DFT results

We ran r²SCAN on O7 Pb2 Sb2 in Imma and found that its cell volume per atom is 14.0 Å³/atom. Measurements on O7 Pb2 Sb2 (Fd-3m) find a volume of 12.78 Å³/atom (diffraction).
When calcium lead selenide (CaPb4Se5) in I4/m is calculated with GGA-PBEsol, the E_form is -0.83 eV/atom.
We ran optB88-vdW on Mg2Si3 in Pnnm and found that its cell volume per atom is 19.6 Å³/atom.
We ran PET-MAD-S 1.6 (machine-learned potential) on cesium sodium titanium telluride (Cs2Na2TiTe4) in C222 and found that its cell volume per atom is 42.5 Å³/atom.
When ScB3As4 in P-4m2 is calculated with GGA-PBEsol, the mean density of states in a window of roughly ±0.2 eV centred on E_F is 0.478 states/eV per atom.
We ran DFT-LDA on ordered In0.75Ga0.25P in P-43m and found that its cell volume per atom is 23.7 Å³/atom.
We ran MS-B86bl on bismuth silver gallium sulfide (BiAg2GaS4) in I-4 and found that its E_form is -0.22 eV/atom.
When the V-Cu compound VCu2 in Immm (in the unit cell of VNi2) is calculated with HSE, the mean density of states in a window of roughly ±0.2 eV centred on E_F is 0.396 states/eV per atom and the ⟨v_F⟩ is 4.070 10⁵ m/s.
When Co2SiGe2 in P-3m1 (on the lattice of Co2GaGe2) is calculated with GGA-PBEsol (remark: without LO-TO splitting), the ω_max(Γ) is 304 cm^-1.
When hafnium tin lead oxide (Hf2SnPbO8) in C2 is calculated with GGA-PBEsol, the relative permittivity ε_r (electronic contribution, averaged over directions) is 5.858 and the static refractive index n(0) averaged over directions is 2.420.
We ran r²SCAN on ordered In0.25Al0.75P0.5Sb0.5 in R3m and found that its hole effective mass (harmonic mean over directions) is 0.250 mₑ.
We ran HSE06+BSE on Al1 Br2 Cl4 Lu1 in P1 (remark: doubtful) and found that its E_B of the lowest-lying direct exciton is 1.208 eV, its lowest bright exciton energy is 4.559 eV and its n at 589 nm including e–h interaction is 1.938.
When 2-MnP4 ((010) biaxial strain, ε = +2%) is calculated with HSE, the lattice parameter along the a axis is 5.172 Å, the b lattice parameter is 5.770 Å, the lattice parameter c is 5.930 Å, the ρ is 4.025 g/cm3, the mean nearest-neighbour distance is 2.216 Å and the shortest P–X distance (X in the first shell) is 2.200 Å. Experimentally, MnP4 (P-1) has a = 5.861, b = 5.104, c = 5.836 Å (diffraction, on the paper's own axes). Experimentally, unstrained MnP4 (triclinic 2-layer (2L), P-1) has a density of 4.065 g/cm³ (298 K, X-ray density).
We ran GGA-PBEsol on CN in Pnnm (-0.5% uniaxial strain along [010]) and found that its cell volume per atom is 6.1 Å³/atom.
When the Sr-Zn-Ga compound Sr2ZnGa3 in Cm is calculated with GGA-PBEsol, the mean density of states in a window of roughly ±0.2 eV centred on E_F is 0.375 states/eV per atom, the Voigt–Reuss–Hill shear modulus is 34.85 GPa, the E_Hill is 83.90 GPa, the Drude ħω_p (rms average over x, y and z) is 3.394 eV, the bulk resistivity × MFP, directional mean is 24.08 10⁻¹⁶ Ω m² and the Voigt-Reuss-Hill Poisson ratio ν_VRH is 0.204.
When the Ba-Cu-Al compound BaCu2Al3 in P6/mmm is calculated with PET-OMAD-S (machine-learned potential) (remark: without LO-TO splitting), the ω_max(Γ) is 306 cm^-1.
When the Ru-Pt compound Ru2Pt3 in R-3m is calculated with r²SCAN, the lattice parameter along the a axis is 2.724 Å, the lattice parameter c is 34.07 Å, the ρ is 17.91 g/cm3, the mean nearest-neighbour distance is 2.666 Å, the shortest Pt–X distance (X in the first shell) is 2.724 Å and the largest Pt–ligand distance in the first coordination shell is 2.855 Å.
When WS2 in R-3m is calculated with r2SCAN+D3(BJ), the lattice parameter along the a axis is 3.203 Å, the ρ is 7.659 g/cm3, the mean nearest-neighbour distance is 2.416 Å and the mean interatomic distance between tungsten and its 6 nearest neighbouring atoms is 2.416 Å. Experimentally, WS2 (hexagonal, P63/mmc) has a density of 7.6 g/cm³ (298 K).
When orthorhombic AgCNS in Pnnm (-3% biaxial strain in the (001) plane, other dimensions held) is calculated with r²SCAN, the mean nearest-neighbour distance is 1.538 Å, the shortest Ag–X distance (X in the first shell) is 2.172 Å and the largest Ag–ligand distance in the first coordination shell is 2.172 Å.
We ran GGA-PBEsol on ordered Sr0.5Ba0.5TiN2 in P4mm and found that its bulk modulus is 120 GPa.
When ordered Ge0.875Si0.125 in R3m is calculated with r2SCANh+SOC, the computed minimum direct energy gap is 0.936 eV.
We ran rev-vdW-DF2 on the Sc-Zn-Ga compound Sc2ZnGa in P4/mmm and found that its mean density of states in a window of roughly ±0.2 eV centred on E_F is 0.707 states/eV per atom and its ⟨v_F⟩ is 3.349 10⁵ m/s.
We ran HSE on the Ca-Ti-Ga compound CaTiGa in P4/nmm and found that its bulk modulus is 52 GPa.
We ran HSE on ordered Sc0.5Al0.5N in P4/nmm and found that its cell volume per atom is 9.9 Å³/atom.
When LaRu2SiGeN in I4mm is calculated with HSE, the computed band gap is 0.00 eV.
When titanium selenide (TiSe2) in P6_3mc ((0001) biaxial strain, ε = -0.8%) is calculated with r2SCAN+D3(BJ) (remark: without LO-TO splitting), the ω_max(Γ) is 325 cm^-1.
We ran HSE on Y2AlN in C2/m and found that its cell volume per atom is 20.1 Å³/atom.
We ran GGA-PBEsol on As2 B4 Ga1 P2 Sb1 in P1 and found that its E_form is -0.06 eV/atom.
We ran HSE on VTa3 in P4/mmm and found that its mean density of states in a window of roughly ±0.2 eV centred on E_F is 1.226 states/eV per atom and its ⟨v_F⟩ is 5.368 10⁵ m/s.
When hafnium nickel silicide (HfNi2Si3) in P-4m2 is calculated with DFT-LDA, the mean density of states in a window of roughly ±0.2 eV centred on E_F is 0.364 states/eV per atom.
We ran GGA-PBEsol on Ba1 Ge2 Sn3 in P6/mmm and found that its mean density of states in a window of roughly ±0.2 eV centred on E_F is 0.447 states/eV per atom, its Voigt–Reuss–Hill shear modulus is 11.97 GPa, its E_Hill is 33.10 GPa, its elastic stiffness constant C11 is 63.89 GPa, its elastic stiffness constant C12 is 38.59 GPa and its elastic stiffness constant C13 is 32.63 GPa.
When zinc aluminum bismuth oxide (Zn2AlBiO6) in R3 is calculated with PBE0, the computed band gap is 3.21 eV.